First-principles data

Br3 Mg2 Pb1 Sb1 (P4/mmm, No. 123), pressure: 1 GPa
functional: MACE-MPA-0 (machine-learned potential)
volume: 30.2 Å³/atom

NdVO3 (Pm-3m), at 6 GPa
functional: MACE-MPA-0 (machine-learned potential)
volume: 11.9 Å³/atom
experiment: NdVO3 (Pm-3m) at ambient pressure: volume 11.77 Å³/atom (diffraction)

ordered W0.5Mo0.5S1.5Se0.5 (Cm, No. 8)
functional: PET-OMat-S+D3(BJ) (machine-learned potential)
volume: 18.1 Å³/atom

Au1 Zn1 (R-3m, No. 166)
functional: LAK
density of states within about 0.2 eV of the Fermi level: 0.291 states/eV per atom
mean Fermi velocity: 11.44 10⁵ m/s

Br2 Mn1 (C2/m, No. 12), (001) biaxial strain, ε = -0.8%
functional: r2SCAN+rVV10
remark: doubtful
mean electron mass: 1.65 m_e

Mg1 O1 (Fm-3m, No. 225), (111) biaxial strain, ε = -1.5%
functional: PBEsol
static permittivity: 9.3
experiment: unstrained Mg1 O1 (Fm-3m): static permittivity 9.65 (298 K, dielectric measurement)

ordered Zr0.5Ti0.5Se2 (P2_1/m, No. 11)
functional: PW91
remark: doubtful: it includes the strain energy of another functional's geometry
energy of formation: -1.15 eV/atom

chalcopyrite MgSiN2
functional: revPBE
energy of formation: -1.01 eV/atom

cubic perovskite RbNbO3
functional: PBE
volume: 13.5 Å³/atom
experiment: RbNbO3 (P-1): volume 17.27 Å³/atom (diffraction)

C1 N2 Nb1 Zr2 (Cm, No. 8), Cm-type order, 56% pairs of dissimilar atoms
functional: LDA
remark: doubtful: it includes the strain energy of another functional's geometry
energy of formation: -1.36 eV/atom

Al2 N4 Sc1 Y1 (Fmmm, No. 69)
functional: SevenNet-0 (machine-learned potential)
shear modulus (Hill average): 99.54 GPa
Young's modulus (Hill average): 258.6 GPa
highest zone-centre vibration of the computed cell: 765.2 cm⁻¹
energy relative to the Pmm2 order with 46% unlike pairs: 23.07 meV/atom

TiHfCN (P4/mmm)
functional: PBEsol
density of states within about 0.2 eV of the Fermi level: 0.310 states/eV per atom
mean Fermi velocity: 6.451 10⁵ m/s

Ba2ZrTiO6 (Amm2)
functional: HSE06
calculated smallest direct gap: 4.665 eV

RuCo6 (Cmcm)
functional: vdW-DF-cx
density of states within about 0.4 eV of the Fermi level: 1.493 states/eV per atom
spin polarisation near the Fermi level: -24.28 %
largest spin moment on one atom: 1.549 μB

Ir1 Pd3 Si4 (Pm, No. 6)
functional: r2SCAN
density of states within about 0.2 eV of the Fermi level: 0.221 states/eV per atom

Co3 Ge2 Pt1 Si2 (Pm, No. 6)
functional: PET-OMat-S (machine-learned potential)
volume: 13.4 Å³/atom

Ge1 O6 Si2 (C2, No. 5)
functional: PBEsol
calculated smallest direct gap: 4.666 eV

PtPdF8 (C2), -1% uniaxial strain along [100]
functional: PET-MAD-S 1.6 (machine-learned potential)
volume: 12.7 Å³/atom

A15 Mo3Ga, pressure: 3 GPa
functional: PBEsol
volume: 14.6 Å³/atom
experiment: Mo3Ga (Pm-3n) at ambient pressure: volume 15.05 Å³/atom (2 K, diffraction)

Pt1 Zr1 (Pm-3m, No. 221)
functional: PBE
volume: 18.8 Å³/atom
experiment: volume 18.13 Å³/atom (diffraction)

Bi1 Li1 O3 (P2_1/c, No. 14), in the unit cell of LiNbO3
functional: PBEsol
lowest optical phonon at the zone centre (negative if imaginary): 52.68 cm⁻¹

Ag1 Co1 Ru2 (Pmmm, No. 47)
functional: PBE
remark: doubtful
mean Fermi velocity: 2.539 10⁵ m/s

ordered Ge0.5Sn1.5C3 (Cm, No. 8)
functional: PBE
volume: 16.8 Å³/atom

Cr1 F2 O2 Sb1 (C2/c, No. 15)
functional: PBE+U
net moment: 0.00 μB/atom